| Crystal | Symmetry | System | expt. | Theory | Remark | Result |
|---|---|---|---|---|---|---|
| GeSSe | P-3m1 | In substituting for Ge (next to 6 S), 1 in 8 | - | r²SCAN+D3(BJ) | doubtful | mean density of states in a window of roughly ±0.4 eV centred on EF 0.246 states/eV per atom |
| Ga2SbP | P-4m2 | - | - | PET-MAD-S 1.6 (machine-learned potential) | - | bulk modulus B 61 GPa |
| calcium monosilicide | - | (001) thin film, slab thickness of about 10 Å | - | PBE | - | work function 3.45 eV |
| EuMnO2 | R-3m | - | - | PBE | not the ground state | atomic volume 13.6 A^3/atom |
| YGaAl6N8 | Pm | - | - | PBEsol | - | calculated largest spacing between adjacent energy levels near the Fermi level 2.750 eV; calculated gap between the highest occupied and lowest unoccupied levels 2.750 eV |
| InS | P-6m2 | sheet, 1 layer | bulk InS (Pnnm): smallest direct gap 2.44 eV (single crystal, 300 K, optical measurements) | PBE+D3(BJ) | - | calculated direct band gap 2.004 eV |
| InGaP2 | Pmn21 | (110) surface, 3.6 Å film | bulk Ga0.5In0.5P (alloy, F-43m): band gap 1.98 eV | r²SCAN | - | calculated direct band gap 0.548 eV |
| In5AlAs4P2 | Pmm2 | - | - | PET-OMat-S (machine-learned potential) | - | shear modulus (VRH average) 29.18 GPa; Hill-averaged Young's modulus 74.17 GPa; Γ-point frequency of the computational cell's topmost phonon branch 350.2 1/cm; alloy formation enthalpy from the Pmm2 parent compounds In5AlP6 and In5AlAs6 5.717 meV atom⁻¹; VRH Poisson's ratio 0.271; empirically predicted hardness HV 4.406 GPa |
| TlGaTeS | R3m | sheet, 1 layer | - | PBEsol+D3(BJ)-ATM | - | formation energy from the elements -0.10 eV atom⁻¹ |
| SnSiC2 | I-42d | Pb substituting for Sn, 1 in 8 | - | PBE | - | substitutional energy 1.42 eV |
| ZrNbN2 (zirconium niobium nitride) | P-6m2 | (11-20) facet, 6.1-Å-thick slab | - | PBEsol | - | γ_surf 2.65 J m-2 |
| C11b Cr2Al | I4/mmm | Si substituting for Al, 20% Si | - | LAK | - | mean density of states in a window of roughly ±0.4 eV centred on EF 0.658 states/eV per atom |
| antimony arsenide | R3m | - | SbAs (R-3m): volume 25.35 Å³/atom (diffraction) | PET-OMat-S (machine-learned potential) | - | atomic volume 26.5 A^3/atom |
| ZrTi4N5 (zirconium titanium nitride) | I4/m | substitutional vanadium impurity at the Ti site, on 1 of 16 sublattice sites | - | PET-OMat-S (machine-learned potential) | - | substitutional energy 1.54 eV |
| delta-molybdenum mononitride | P6_3mc | substitutional S impurity at the N site (SN) (site 2 of 2), on 1 of 16 sublattice sites | - | PBEsol | - | mean density of states in a window of roughly ±0.4 eV centred on EF 0.438 states/eV per atom |
| Ga2AlNAs2 | Imm2 | substitutional Sn impurity at the Ga site (SnGa) (next to 4 As), on 1 of 10 sublattice sites | - | PBE | doubtful: it includes the strain energy of another functional's geometry | substitutional energy 1.17 eV |
| In3Al3Ga2As8 (indium aluminum gallium arsenide) | Pm | - | - | PBEsol | - | orientationally averaged effective hole mass (harmonic average) 0.115 m0 |
| Zr2TiN3 (zirconium titanium nitride) | Immm | - | - | vdW-DF-cx | - | mean density of states in a window of roughly ±0.4 eV centred on EF 0.401 states/eV per atom |
| Ti3Al5 | Pmmm | Pb substituting for Al (site 1 of 4), 1 in 20 | - | PET-OMAD-S (machine-learned potential) | - | substitutional energy 1.12 eV |
| Mo3WS8 (molybdenum tungsten sulfide) | - | atomically thin sheet | - | PBE | - | mean NN distance 2.412 angstrom; out-of-plane distance between the outermost atoms 3.131 angstrom; unit-cell parameter a 6.369 angstrom; mean bond length at the W site for 6-fold coordination 2.414 angstrom; mean bond length at the Mo site for 6-fold coordination 2.415 angstrom |
| Sb2SeTe2 | R3m | atomically thin sheet, 3-layer-thick film | - | PBEsol+D3(BJ) | doubtful | electron affinity 4.02 eV |
| SnSi2Ge3 | Imm2 | - | - | PBE | doubtful: the gap is so narrow that the bands may be inverted | CBM effective mass 0.12 m0 |
| Al4SiO8(0 0 1) slab | C2/m | 22.1-Å-thick slab | - | LDA | - | ionization potential (IP) 6.94 eV |
| HfSnO4 (hafnium tin oxide) | Cmmm | (1 0 0) facet, 13.4-Å-thick slab | - | PBEsol | doubtful: it includes the strain energy of another functional's geometry | γ_surf 1.04 J m-2 |